Computed values

Crystal & Symmetry & Case & Functional & Remark & Result & observed \\
\hline
CaMnFeP$_2$ & I-4m2, tetragonal & - & PBEsol & - & cell volume per atom 14.1 Å³/atom & - \\
ordered Hf$_{0.6}$Zr$_{0.4}$N & I4/mmm, tetragonal & +2.25% [100]/[001] shear strain & MACE-MPA-0 (machine-learned potential) & - & energy relative to the unstrained structure 1.942 meV/atom; shear stress 2.331 GPa & - \\
rock-salt AlSb & Fm-3m & - & TPSS & - & cell volume per atom 23.5 Å³/atom & AlSb (F-43m): volume = 28.86 Å³/atom (diffraction) \\
rock-salt ZrS & Fm-3m, cubic & - & PBEsol & - & calculated density 5.965 g/cm³; average nearest-neighbor distance 2.579 Å; lattice parameter a 5.159 Å; average of the 6 shortest interatomic distances from the Zr site 2.579 Å & a = 5.25 Å (cF8) \\
LiBSiS$_4$ & I-4, tetragonal & - & LDA & doubtful: it includes the strain energy of another functional's geometry & enthalpy of formation -0.85 eV per atom & - \\
Fe$_8$CN & Fm-3m, cubic & - & r2SCAN & - & net magnetic moment μ 2.16 μB per atom & - \\
In$_4$BP$_3$As$_2$ & R3m, rhombohedral & - & PBE & - & density of states N(E) averaged over approximately E$_F$ ± 0.2 eV 0.057 states/eV per atom & - \\
ordered AlAs$_{0.5}$P$_{0.5}$ & P-4m2, tetragonal & under uniaxial strain of +3% in the [001] direction & PBE+D3(BJ) & - & cell volume per atom 21.7 Å³/atom & - \\
Cd$_4$Al$_6$O$_{12}$S & I-43m, cubic & - & PW91 & - & electron effective mass 0.38 m_e & - \\
La$_{11}$Ni$_4$In$_9$ & Cmmm, orthorhombic & - & vdW-DF-C09 & - & density of states N(E) averaged over approximately E$_F$ ± 0.4 eV 0.727 states/eV per atom & - \\
CsCl-type ScPt & - & - & LDA & - & cell volume per atom 16.8 Å³/atom & volume = 17.45 Å³/atom (diffraction) \\
cuprite (Cu$_2$O) & - & P = 6 GPa & PBEsol & - & temperature of fusion (T$_{fus}$) 917.0 K & Cu2O (cuprite, Pn-3m) at ambient pressure: melting point = 1236 °C \\
ZnSn$_2$GeO$_4$ & Cm, monoclinic & - & rev-vdW-DF2 & doubtful & directionally averaged hole effective mass (harmonic mean) 1.532 m_e & - \\
DyTaO$_4$ & P2/c, monoclinic & - & HSE03 & - & net magnetic moment μ 0.83 μB per atom & - \\
IrRh$_2$Sn & I4/mmm, tetragonal & +3.6% uniaxial deformation along [001], cell otherwise fixed & PBEsol & - & density of states N(E) averaged over approximately E$_F$ ± 0.2 eV 1.228 states/eV per atom; average Fermi velocity 2.160 10⁵ m/s; energy relative to the unstrained structure 20.36 meV/atom; uniaxial stress (tension positive) 11.83 GPa & - \\
Li$_2$ZnNb$_2$O$_7$ & I4/mmm, tetragonal & - & PBE & - & cell volume per atom 11.8 Å³/atom & - \\